Computed values

crystal	space group	system	functional	remark	result	measured
Ba2AgSb	#225	-	LDA	doubtful: the gap is so narrow that the bands may be crossed or inverted	theoretical minimum direct energy gap 0.492 eV	-
La2Zr2O5Te2	#139	-	MS0	-	theoretical band gap 1.28 eV	-
Li2TeIBr5	Cm	-	HSE06+D3	-	theoretical band gap 2.79 eV	-
Li2ReBr4Cl2	#2	-	DD-r2SCANH	not the ground state	maximum site-projected spin moment 2.199 Bohr magnetons	-
TiNbRu2	P4/mmm	+2.4% shear strain between [100] and [001]	PET-OMAD-S (machine-learned potential)	-	strain energy 2.080 meV/atom; shear component of the stress tensor 1.878 GPa	-
Bi3AlS6	#160	-	rVV10	-	effective mass of electrons 0.21 m_0	-
CsAg2Cl3	Immm	-	r2SCAN+D3(BJ)-ATM+SOC	-	heat of formation -1.22 eV per atom	-
Ta3W	#223	-	TM	-	V/N 17.7 A^3/atom	-
TiWC	#8	-	HSE06	-	theoretical band gap 0.00 eV	-
AgCuMgSnTe4	#82	-	LDA	-	V/N 30.5 A^3/atom	-
CaMgScIn	#216	-	HSE06	-	lowest Γ-point phonon frequency excluding acoustic modes (imaginary reported as negative) 125.3 cm^-1	-
LaCuSi	#187	fixed LaZnSi cell	HSE06	-	net magnetic moment μ 0.06 μB/atom	-
Cd3Zn2Al	#65	-	PBEsol	-	V/N 18.7 A^3/atom	-
FrPdS2	Cmcm	-	r²SCAN	-	electronic DOS in a window of about ±0.2 eV centered on the Fermi energy 0.727 states/eV per atom	-
Cu3Au-type PtNi3	-	-	WC	-	electronic DOS in a window of about ±0.2 eV centered on the Fermi energy 1.633 states/eV per atom; mean magnitude of the group velocity on the Fermi surface 2.544 10⁵ m/s; spin polarisation in the vicinity of the Fermi level -62.48 %; maximum site-projected spin moment 0.709 Bohr magnetons	-
K2SnGeBr6	#146	-	MACE-MPA-0+D3(BJ) (machine-learned potential)	-	Hill-averaged shear modulus GH 5.45 GPa; VRH Young's modulus 15.00 GPa; C11 37.56 GPa; C12 22.69 GPa; C13 18.72 GPa; C33 17.16 GPa	-
Ca4AgZn	#123	-	HSEsol	-	electronic DOS in a window of about ±0.2 eV centered on the Fermi energy 0.731 states/eV per atom	-
GaAl3PAs3	#6	-	PBEsol	-	Hill-averaged shear modulus GH 41.95 GPa; VRH Young's modulus 106.1 GPa; Poisson's ratio from the Hill-averaged bulk and shear moduli 0.265; theoretical Vickers hardness (Hv, empirical model) 6.334 GPa; isotropic aggregate VP 5.874 km/s	-
AgAlCl4	#82	-	PBEsol	-	V/N 27.8 A^3/atom	-
BeAg2SiS4	#82	-	r²SCAN	-	V/N 19.1 A^3/atom	-
HfW2Si2C5	R3m	-	PBEsol	-	theoretical band gap 0.00 eV	-
H	#139	under an applied pressure of 3 GPa	HSE06+D3	without LO-TO splitting	highest optical phonon frequency at Γ 4363 cm^-1	H2 (P63/mmc) at ambient pressure: highest zone-centre phonon 4150 cm⁻¹ (coherent Raman spectroscopy of the Q1(0) vibron)
Cd6SeTe5	#146	-	MACE-MPA-0+D3(BJ) (machine-learned potential)	without LO-TO splitting	highest optical phonon frequency at Γ 167 cm^-1	-
TaZr4TiN6	P4mm	-	HSE06	-	electronic DOS in a window of about ±0.4 eV centered on the Fermi energy 0.302 states/eV per atom	-
PdBaAs	#187	-	PET-OMAD-S (machine-learned potential)	-	C44 21.97 GPa; Poisson's ratio from the Hill-averaged bulk and shear moduli 0.359; isotropic aggregate VP 3.518 km/s; transverse elastic wave velocity in the polycrystal 1.648 km/s; Debye temperature from elastic constants 187.8 K	-
AgTl2AlF6	#225	-	DD-RSH-CAM	-	theoretical band gap 6.96 eV	-
Rb2GeClBr3	#71	-	rev-vdW-DF2	-	heat of formation -1.58 eV per atom	-
TeS2	#43	-	r²SCAN	-	theoretical band gap 1.19 eV	-
In2Ga2PSb3	#8	under an applied pressure of 4.5 GPa	r2SCAN+D3(BJ)	-	V/N 27.1 A^3/atom	-
RbC	#71	-	DD-r2SCANH	-	theoretical band gap 6.25 eV	-
InGa5AlAs7	R3m	-	PET-MAD-S 1.6 (machine-learned potential)	-	heat of formation -0.45 eV per atom	-
scheelite-type SrMoO4	I41/a	-	r²SCAN	-	V/N 14.6 A^3/atom	volume 14.64 Å³/atom (298 K, diffraction)